First-principles data

## PbSb2O6-type NiSb<sub>2</sub>O<sub>6</sub>
r²SCAN+U results
B<sub>0</sub>: 149 GPa

## cubic MnF<sub>2</sub> [No. 225]
r²SCAN+U results
mean atomic volume: 12 Å³ per atom
measured: MnF2 (P42/mnm): volume 13.10 Å³/atom (diffraction)